PBEsol run on Ca2NCl in P-3m1, (11-20) surface, 3.6 Å film finished: calculated minimum vertical band gap = 1.336 eV
r2SCAN run on C49-titanium disilicide, neutral vacant Ti site, 30-atom supercell, Si-rich conditions finished: E_form = 1.39 eV
r2SCAN+rVV10 run on CuInS2 in P63/mmc, Zn substituting for Cu, 1 in 8 (remark: doubtful: it includes the strain energy of another functional's geometry) finished: substitution energy E_sub = 0.55 eV
PBE run on monoclinic NbW2Mo2 in Cm, no. 8, (010) surface plane, 9.0 Å thick layer finished: calculated bandgap energy = 0.00 eV
r2SCAN run on TiSn3S7Se in Cm, In substituting for Sn (next to 6 S), 1 in 6 finished: substitution energy E_sub = 0.42 eV
vdW-DF-cx run on hexagonal HfWN2 in P-6m2, no. 187, (11-20) surface plane, 5.8 Å thick layer (remark: doubtful: it includes the strain energy of another functional's geometry) finished: surface energy = 3.03 J/m²
PBEsol run on InAl3 in Cmmm finished: cell parameter a = 5.944 Å, unit-cell parameter b = 8.369 Å, unit-cell parameter c = 3.001 Å, volumetric mass density = 4.355 g/cm^3, average nearest-neighbor distance = 2.972 Å, mean bond length at the In site for 12-fold coordination = 2.977 Å
PBEsol run on triclinic Sn3GeS5Se3 in P1, no. 1 finished: ΔE_f = -0.34 eV atom⁻¹
PBEsol+D3(BJ) run on hexagonal ordered InSe0.5S0.5 in P-6m2, no. 187, Sb dopant on a Se site, 12.5% Sb substitution finished: calculated HOMO-LUMO energy gap ΔE_HL = 0.000 eV
PBE run on monoclinic Zr2NiP in P21/m, no. 11 finished: cell parameter a = 5.263 Å, unit-cell parameter b = 3.647 Å, unit-cell parameter c = 7.477 Å, volumetric mass density = 6.718 g/cm^3, average nearest-neighbor distance = 2.504 Å, lattice angle β of the conventional cell = 110.4 °; vs lab value: a = 5.264, b = 3.676, c = 7.293 Å (experimental cell quoted from ICSD 84826, on the paper's own axes)
r2SCAN run on fluorite-type nickel disilicide, (110) surface plane, 7.6 Å thick layer finished: surface energy = 1.23 J/m²
PBE run on orthorhombic K4SnI6 in Pbam, no. 55 (remark: doubtful: it includes the strain energy of another functional's geometry) finished: ΔE_f = -1.31 eV atom⁻¹
PBEsol run on orthorhombic disilicon dinitride oxide (Si2N2O) in Cmc21, no. 36, (010) surface plane, 11.1 Å thick layer (remark: doubtful: it includes the strain energy of another functional's geometry) finished: surface energy = 2.14 J/m²
PBEsol run on orthorhombic RuIrO4 in Cmmm, no. 65, N dopant on an O site (next to 2 Ir and 1 Ru), -1.5% (100) epitaxial strain ({110} in tetragonal indexing), dopant fraction 1/16 finished: cell parameter a = 6.232 Å, unit-cell parameter b = 6.376 Å, unit-cell parameter c = 3.087 Å, average distance from the impurity site to the 3 nearest atoms = 1.904 Å, per-atom volume change ΔV/V_0 = 0.084 %
r2SCAN+D3(BJ) run on InSb in P3m1, Zn substituting for In, 1 in 18 finished: calculated largest energy gap near the Fermi level = 0.251 eV, calculated HOMO-LUMO energy gap ΔE_HL = 0.000 eV; vs lab value: undoped InSb (zincblende, F-43m): band gap = 0.18 eV (298 K)
PBEsol run on rhombohedral Al2CTe in R3m, no. 160, (11-20) surface plane, 9.2 Å thick layer finished: E_vac − E_CBM = 4.04 eV
PBEsol run on rhombohedral MgZn2S3 in R3m, no. 160, Cu dopant on a Zn site (site 1 of 2), 1 of 8 replaced (remark: doubtful) finished: total spin magnetic moment of the cell = 0.492 Bohr magnetons, largest local spin magnetic moment μ_spin = 0.178 Bohr magnetons
r2SCAN+rVV10 run on hexagonal WMoSe2Te2 in P-6m2, no. 187 finished: elastic constant C13 = 10.89 GPa, elastic constant C33 = 45.27 GPa, elastic constant C44 = 16.57 GPa, Poisson's ratio from the Hill-averaged bulk and shear moduli = 0.204
PET-OMat-S (machine-learned potential) run on rhombohedral VAlO3 in R-3, no. 148, (0001) surface plane, 4.5 Å thick layer finished: surface energy = 1.38 J/m²
PBE+D3 run on trigonal InGaSeTe in P3m1, no. 156, 2D slab, layer count 2 finished: calculated bandgap energy = 1.13 eV
LDA run on monoclinic ordered W0.5Mo0.5S2 in C2/m, no. 12, 2D slab, layer count 2 finished: ionization energy = 5.64 eV
LAK run on monoclinic ordered CoGe0.5Si0.5 in P21, no. 4, (001) surface plane, 9.0 Å thick layer finished: E_vac − E_F = 4.50 eV
PBE run on D0a TaNi3 finished: volume per atom = 12.4 Å3/atom; vs lab value: volume = 12.34 Å³/atom (diffraction)
EAM (force field) run on hcp ruthenium in P63/mmc, no. 194, (11-20) surface plane, 8.2 Å thick layer finished: surface energy = 3.16 J/m²